First-principles data

Q: What does EAM (force field) give for tetragonal Fe6PdNi in P4/mmm (-1.5% biaxial strain in the (001) plane) (remark: doubtful: it relaxed to a cell whose proportions differ from the given one's by over 8%)?
A: The strain energy is 2.623 meV/atom and the average in-plane stress (σxx + σyy)/2 (tensile > 0) is -2.276 GPa.

Q: What does Tersoff (force field) give for 21R-carborundum (+3% uniaxial strain along [0001])?
A: The cell volume per atom is 10 Å³/atom.
Experiment gives unstrained SiC (P3m1) a volume of 10.34 Å³/atom (diffraction).